r2SCAN+rVV10 gives hexagonal bismuth manganese trioxide (BiMnO₃) in P6₃cm an atomic volume of 13 Å^3/atom.

r2SCAN+rVV10 predicts that BiAuHfTe4 in P63mc has an atomic volume of 32 Å^3/atom.

r2SCAN+U gives tetragonal manganese cobaltite (Co₂MnO₄) in P4₁22 an atomic volume of 10 Å^3/atom.

r2SCAN predicts that Mn2Ti3N5 in P4/mmm has an atomic volume of 12 Å^3/atom.

r2SCAN gives MgBe2AlP3 in P63mc an atomic volume of 16 Å^3/atom.

r2SCAN predicts that ZrTi2Co in P4/mmm has an atomic volume of 17 Å^3/atom.

r2SCAN gives monoclinic Ga₃AlO₃ (gallium aluminum oxide) in C2/m an atomic volume of 13 Å^3/atom.

r2SCAN+U+rVV10 predicts that monoclinic MnWO₄(SeO₃) in P2₁/c has an atomic volume of 12 Å^3/atom.

r2SCAN gives tetragonal gadolinium ditelluride (GdTe₂) in P4/nmm an atomic volume of 30 Å^3/atom.

r2SCAN predicts that tetragonal CoSnGe (cobalt tin germanide) in P4/nmm has an atomic volume of 17 Å^3/atom.

r2SCAN predicts that tetragonal Zr-Ta-Zn compound ZrTa₂Zn in P4/nmm has an atomic volume of 18 Å^3/atom.

Measurements on BaAgSb (P63/mmc) find a volume of 30.99 Å³/atom (diffraction). r2SCAN+rVV10 predicts that hexagonal BaAgSb (barium silver antimonide) in P6₃/mmc has an atomic volume of 31 Å^3/atom.

r2SCAN predicts that hexagonal Y₂Zn₆Ge₃ (yttrium zinc germanide) in P6̄2m has an atomic volume of 18 Å^3/atom.

r2SCAN+rVV10 gives monoclinic ZnAl₂TiS₆ (zinc aluminum titanium sulfide) in Cm (no spin) an atomic volume of 18 Å^3/atom.

r2SCAN predicts that FeGa2Al in P-421m has an atomic volume of 15 Å^3/atom.

r2SCAN predicts that monoclinic Ca-Ni-Ag compound Ca₂NiAg in C2/m has an atomic volume of 26 Å^3/atom.

Experiment gives Hg (R-3m) a volume of 23.35 Å³/atom (diffraction). r2SCAN+rVV10 predicts that α-quicksilver in R3̄m has an atomic volume of 25 Å^3/atom.

r2SCAN predicts that monoclinic SrCoMoN₃ (strontium cobalt molybdenum nitride) in P2₁/c has an atomic volume of 15 Å^3/atom.

r2SCAN predicts that cubic K₂NaAlH₆ (potassium sodium aluminum hydride) in Fm3̄m has an atomic volume of 13 Å^3/atom.

Measurements on Cu13CrGe3S16 (P-43n) find a volume of 17.80 Å³/atom (293 K, diffraction). r2SCAN predicts that colusite Cu₁₃CrGe₃S₁₆ has an atomic volume of 18 Å^3/atom.

HSE06+D3 gives Bi2SiS5 in P-1 an atomic volume of 23 Å^3/atom.

HSE06 gives rhombohedral KLaVWO₆ in R3̄ an atomic volume of 13 Å^3/atom.

r2SCAN gives hexagonal Hf₆V₂Ge (hafnium vanadium germanide) in P6̄m2 (no spin) an atomic volume of 20 Å^3/atom.

r2SCAN gives monoclinic ZnPd₂SiO₅ in P2/c an atomic volume of 13 Å^3/atom.

r2SCAN+rVV10 predicts that Sc2Pd5Bi3 in C2/m has an atomic volume of 20 Å^3/atom.

r2SCAN predicts that cubic Cu₆FeO₈ (copper iron oxide) in Fm3̄m has an atomic volume of 12 Å^3/atom.

r2SCAN gives cubic Ta-Nb-Mn-Sn compound TaNb₃Mn₈Sn₄ in Pm3̄m an atomic volume of 16 Å^3/atom.

r2SCAN+U+rVV10 gives Co2HfSnO6 in Pba2 an atomic volume of 12 Å^3/atom.

r2SCAN+rVV10 predicts that rhombohedral HgReCl₆ (mercury rhenium chloride) in R3̄ has an atomic volume of 23 Å^3/atom.

r2SCAN+U predicts that rhombohedral MnFe₂TcO₆ (manganese iron technetium oxide) in R3 has an atomic volume of 11 Å^3/atom.

r2SCAN+U predicts that orthorhombic VSbO₃ in Pnma has an atomic volume of 12 Å^3/atom.

HSE06 gives Bi3ScMo2O12 in C2/c an atomic volume of 14 Å^3/atom.